| compound | space group | functional | volume per atom [Å³/atom] | measured |
|---|---|---|---|---|
| Pb15Tm8CdSb8O48 | P1, #1 | r²SCANh | 13.9 | - |
| InSn2S4 | P21/m, #11 | r²SCAN+rVV10 | 22.6 | - |
| LaNiIn | P-62m, #189 | r²SCAN | 22.4 | - |
| WFeB | Pnma, #62 | r²SCAN | 10.5 | - |
| LiTaO2 | P63/mmc, #194 | r²SCAN | 9.7 | - |
| Ni12Pt2Si7 | P-6, #174 | r²SCAN | 11.3 | - |
| LiMg2GaTe4 | I-42m, #121 | r²SCAN+rVV10 | 31.6 | - |
| MnFeGa2 | Pmmm, #47 | r²SCAN | 13.5 | - |
| CaPd6As | Fm-3m | r²SCAN | 15.9 | - |
| ordered Cd0.25Zn0.75Se | I-42m, #121 | r²SCAN | 24.1 | - |
| YSc15Ge32 | Cm | r²SCAN | 18.6 | - |
| AlB2-type zirconium diboride | P6/mmm, #191 | LDA | 9.9 | volume = 10.18 Å³/atom (diffraction) |